Computed values

vdW-DF-cx predicts that monoclinic Mn2Al3Si3O11(OH)3 (space group No. 11) has a volume per atom of 9.1 Å^3/atom. As measured, it has a volume of 9.33 Å³/atom (diffraction).
r2SCANh predicts that manganese orthosilicate olivine has a volume per atom of 11.5 Å^3/atom. As measured, it has a volume of 11.62 Å³/atom (diffraction).
vdW-DF-cx gives half-Heusler yttrium platinum antimonide a volume per atom of 23.4 Å^3/atom. In the lab, YPtSb (F-43m) shows a volume of 23.05 Å³/atom (diffraction).
HSE06+D3 gives LaRu4P12 (space group Im-3) a volume per atom of 14.7 Å^3/atom.
vdW-DF-cx predicts that rock-salt RbBr (space group Fm-3m) has a volume per atom of 40.9 Å^3/atom. Experiment gives it a volume of 40.65 Å³/atom (diffraction).
PBE+D3 predicts that orthorhombic Na3VB6O13 (space group No. 19) has a volume per atom of 10.7 Å^3/atom. Measurements on it find a volume of 10.77 Å³/atom (273 K, diffraction).
optB86b-vdW predicts that TiOCl (space group Pmmn) has a volume per atom of 16.1 Å^3/atom. Experimentally, it has a volume of 17.06 Å³/atom (diffraction).
DFT (PBE) predicts that tetragonal Ti2Ag (space group No. 139) has a volume per atom of 17.4 Å^3/atom.
r2SCAN meta-GGA predicts that m-hafnium oxide has a volume per atom of 11.5 Å^3/atom. In the lab, it shows a volume of 11.53 Å³/atom (diffraction).
r2SCAN meta-GGA predicts that B1 rubidium fluoride has a volume per atom of 22.4 Å^3/atom. Experiment gives it a volume of 22.43 Å³/atom (diffraction).
revPBE predicts that pyrochlore Cd2Re2O7 has a volume per atom of 12.8 Å^3/atom. When Cd2Re2O7 (Fd-3m) is measured, the volume is 12.13 Å³/atom (diffraction).
vdW-DF3-opt2 gives NaCl-type neodymium nitride a volume per atom of 16.9 Å^3/atom. Experiment gives it a volume of 16.90 Å³/atom (diffraction).
DFT-LDA gives Y3Ga5O12 garnet a volume per atom of 11.2 Å^3/atom. When Y3Ga5O12 (Ia-3d) is measured, the volume is 11.55 Å³/atom (diffraction).
vdW-DF2 gives AlB2-type VB2 (space group P6/mmm) a volume per atom of 8.1 Å^3/atom. Experimentally, it has a volume of 7.82 Å³/atom (diffraction).
HSE06+D3 gives orthorhombic gadolinium aluminate a volume per atom of 10.1 Å^3/atom. When GdAlO3 (Pnma) is measured, the volume is 10.38 Å³/atom (295 K, diffraction).
HSE06+D3 gives hexagonal Yb2Ni12P7 (space group No. 174) a volume per atom of 11.5 Å^3/atom. In experiments on it, the volume is 12.36 Å³/atom (diffraction).
MS2 gives monoclinic aluminum chloride (AlCl3) (space group No. 12) a volume per atom of 24.1 Å^3/atom. In experiments on AlCl3 (C2/m), the volume is 22.09 Å³/atom (diffraction).
BLYP predicts that Ba2YInTe5 (space group Cmc21) has a volume per atom of 40.5 Å^3/atom. In experiments on it, the volume is 35.49 Å³/atom (153 K, diffraction).
LAK gives Ni2VGa (space group Fm-3m) a volume per atom of 12.3 Å^3/atom. In experiments on it, the volume is 12.23 Å³/atom (diffraction).
r2SCAN+rVV10 gives orthorhombic YNiAl2 (space group No. 63) a volume per atom of 17.6 Å^3/atom.
DFT (PBEsol) predicts that antifluorite lithium sulfide has a volume per atom of 15.0 Å^3/atom. When Li2S (Fm-3m) is measured, the volume is 15.62 Å³/atom (diffraction).
vdW-DF-cx gives chalcopyrite cadmium tin phosphide (space group No. 122) a volume per atom of 25.2 Å^3/atom.
DFT (PBE) predicts that α-molybdenum disilicide (space group No. 139) has a volume per atom of 13.6 Å^3/atom. As measured, it has a volume of 13.42 Å³/atom (diffraction).
rVV10 predicts that wolframite indium tantalate (space group No. 13) has a volume per atom of 12.6 Å^3/atom. In experiments on it, the volume is 11.98 Å³/atom (diffraction).